Computed values

We ran PET-OMat-S (machine-learned potential) on RhMn in P4/mmm (remark: not the ground state) and found that its average volume per atom is 12 Å^3/atom. Experimentally, it has a volume of 13.75 Å³/atom (diffraction). We ran DFT-LDA on B20 NiSi in P2_13 and found that its average volume per atom is 11 Å^3/atom. In the lab, NiSi (Pnma) shows a volume of 12.15 Å³/atom (diffraction). When TaGe in F-43m is calculated with DFT (PBE), the average volume per atom is 25 Å^3/atom. When Zr2TaTiSi4 in Pm (+2% axial strain in the [100] direction) is calculated with DFT (PBEsol), the average volume per atom is 16 Å^3/atom. We ran r2SCAN meta-GGA on RuCo2Al in Fm-3m and found that its average volume per atom is 12 Å^3/atom. When CrAu4 in I4/m (alternating spin-up and spin-down (110) planes) is calculated with DFT (PBE), the average volume per atom is 17 Å^3/atom. When ordered Zr0.5Ti0.5Si in Pmc2_1 (+1% axial strain in the [001] direction) is calculated with DFT (PBEsol), the average volume per atom is 16 Å^3/atom. When SnSrFeBiO6 in F-43m is calculated with CHGNet 0.3.0 (machine-learned potential) (remark: not the ground state), the average volume per atom is 14 Å^3/atom. When In2AsSb in P-4m2 is calculated with PET-OMAD-S (machine-learned potential), the average volume per atom is 25 Å^3/atom. We ran SevenNet-0 (machine-learned potential) on GeSi5 in I-4m2 (-0.75% equibiaxial strain in (001)) and found that its average volume per atom is 21 Å^3/atom. When CsCl-type AlCo is calculated with SCAN, the average volume per atom is 11 Å^3/atom. When HfTa4C5 in R-3m (+1% equibiaxial strain in (0001)) is calculated with PET-OMAD-S (machine-learned potential), the average volume per atom is 11 Å^3/atom. When ordered In0.8Ga0.2Bi in R3m is calculated with PET-MAD-S 1.6 (machine-learned potential), the average volume per atom is 37 Å^3/atom. We ran DFT (PBE) on Mg5ZnO6 in C2/m (+1% equibiaxial strain in (001)) and found that its average volume per atom is 10 Å^3/atom. When Pb2HfSnO6 in P4/m (-1.5% equibiaxial strain in (001)) is calculated with DFT (PBEsol), the average volume per atom is 13 Å^3/atom. We ran SevenNet-0 (machine-learned potential) on La2RuAlO6 in P4/mmm and found that its average volume per atom is 12 Å^3/atom. When Cs4PF in Pmn2_1 (+1.5% equibiaxial strain in (001)) is calculated with MACE-MPA-0 (machine-learned potential) (remark: doubtful: it relaxed to a cell whose proportions differ from the given one's by over 8%), the average volume per atom is 51 Å^3/atom. When WMoIrAg in Pmm2 (-1.6% axial strain in the [100] direction) is calculated with PET-OMat-S (machine-learned potential), the average volume per atom is 15 Å^3/atom. When AuZr2 in I4/mmm is calculated with r2SCAN meta-GGA, the average volume per atom is 21 Å^3/atom. When it is measured, the volume is 20.52 Å³/atom (diffraction). When NiAs-type ZrTe in P6_3/mmc is calculated with r2SCAN meta-GGA, the average volume per atom is 24 Å^3/atom. In experiments on it, the volume is 22.49 Å³/atom (diffraction). When CaAl2Si2 in P-3m1 is calculated with DFT (PBEsol), the average volume per atom is 21 Å^3/atom. Experimentally, it has a volume of 21.11 Å³/atom (diffraction). We ran DFT (PBEsol) on Ba3N in P6_3/mcm and found that its average volume per atom is 42 Å^3/atom. We ran DFT (PBEsol) on GeTaCSn in Pmm2 and found that its average volume per atom is 19 Å^3/atom. We ran PET-OMat-S (machine-learned potential) on ScTiAl2O6 in P-3m1 and found that its average volume per atom is 10 Å^3/atom.